CdSn4O5 (space group No. 119) (keeping the CdZn4O5 lattice) was studied in GGA-PBEsol, where its calculated band gap equals 0.00 eV.
ScAgGa (space group No. 187) was studied in HSE, where its calculated band gap equals 0.00 eV.
Au3Ag2Sn (space group No. 155) (keeping the Au3In2Sn lattice) was studied in HSE, where its calculated band gap equals 0.00 eV.
Within PBE0, CaAgP (space group No. 194) is found to have a calculated band gap of 1.48 eV.
Cs2YLuS4 (space group No. 164) (keeping the Cs2LaLuS4 lattice) was studied in TM, where its calculated band gap equals 2.25 eV.
Within HSE, CsK3Te2 (space group No. 115) is found to have a calculated band gap of 2.62 eV.
Within HSE, FeB4 (space group No. 71) is found to have a calculated band gap of 0.00 eV. In the lab, FeB4 (Pnnm) shows a band gap of 0 eV (a metal, no gap).
Within r²SCAN, YTaAl4 (space group No. 216) (keeping the ScTaAl4 lattice) is found to have a calculated band gap of 0.00 eV.
Within vdW-DF2, ZnGa3Ge4 (space group Imm2) is found to have a calculated band gap of 0.00 eV.
Within HISS, Nb2Ni4Al3Ge3 (space group I4/mmm) (at 10 GPa) is found to have a calculated band gap of 0.00 eV.
Within GW (G0W0 from HSE06), MgBe2ZnS4 (space group No. 111) is found to have a calculated band gap of 4.94 eV.
W3Te (space group No. 223) was studied in r²SCAN+SOC, where its calculated band gap equals 0.00 eV.
MgTiCu4 (space group No. 65) was studied in r²SCAN+SOC, where its calculated band gap equals 0.00 eV.
1T-GeTe2 was studied in HSE, where its calculated band gap equals 0.00 eV. Experiment gives GeTe2 (phase not stated) an optical gap of 0.7 eV (film, crystallised by annealing at 200 C, 100 nm thick, Tauc plot).
Within HSE, GaIn4As3P2 (space group R3m) is found to have a calculated band gap of 0.54 eV.
Within DFT-LDA, kesterite Ag2ZnSiS4 is found to have a calculated band gap of 1.38 eV. When Ag2ZnSiS4 (monoclinic, Pc) is measured, the band gap is 3.28 eV (direct).
Within vdW-DF3-opt2, Co2Al2Si (space group No. 164) (+2% strain applied along the [0001] axis) is found to have a calculated band gap of 0.00 eV.
Within vdW-DF2, BaMg2As2 (space group I4/mmm) is found to have a calculated band gap of 0.92 eV.
Within DSH, Ba2LaTaS6 (space group R-3) is found to have a calculated band gap of 2.28 eV.
Ba4Sr2Te3S3 (space group No. 8) was studied in SOGGA11-X, where its calculated band gap equals 4.14 eV.
Within optB88-vdW, Ba2Al7Ge (space group No. 115) is found to have a calculated band gap of 0.00 eV.
InAlP2 (space group No. 115) (ε_biax = +3% in the (001) plane) was studied in GW (G0W0 from r²SCAN), where its calculated band gap equals 2.40 eV. In experiments on In0.5Al0.5P (zincblende random alloy, F-43m), the smallest direct gap is 2.6 eV (film, low-temperature optical absorption).
Within HSE, Zr2Cu2GaAl (space group No. 187) (keeping the Zr2Pt2GaAl lattice) is found to have a calculated band gap of 0.00 eV.
Within HSEsol+SOC, Li3ReO4 (space group I-42m) is found to have a calculated band gap of 2.03 eV.